Formula  Space group  Case  Theory  Remark  Result  experimental value
trigonal ReRu  P3m1, trigonal  -  PET-OMat-S (machine-learned potential)  -  atomic volume 14.4 A^3/atom  -
wurtzite gallium antimonide  P63mc, hexagonal  -  MACE-MPA-0+D3(BJ) (machine-learned potential)  without LO-TO splitting  highest Γ-point phonon frequency 214 1/cm  GaSb (zinc blende, F-43m): highest zone-centre phonon 225.6 cm⁻¹ (Raman scattering)
rhombohedral InSbSe2Te  R3m, rhombohedral  -  PBE+D3(BJ)  -  calculated energy gap 0.31 eV  -
orthorhombic GaAl4P3As2  Imm2, orthorhombic  -  DFT (PBE)  -  calculated energy gap 1.44 eV  -
trigonal In3Al3N4Sb2  P3m1, trigonal  -  rSCAN  doubtful: it includes the strain energy of another functional's geometry  E_f -0.14 eV per atom  -
trigonal Zn2SSe  P3m1, trigonal  under uniaxial strain of -2.25% in the [0001] direction  DFT (PBE)  -  elastic strain energy 4.156 meV per atom; applied uniaxial stress (σ > 0 for tension) -2.447 GPa  -
orthorhombic Na2CrV2O8  Pba2, orthorhombic  -  PBE+U  -  a 8.938 Å; b-axis length 8.976 Å; unit cell dimension c 5.285 Å  -
monoclinic EuZnAlP2  P21/m, monoclinic  -  DFT (PBE)  -  net spin moment 1.40 μB/atom  -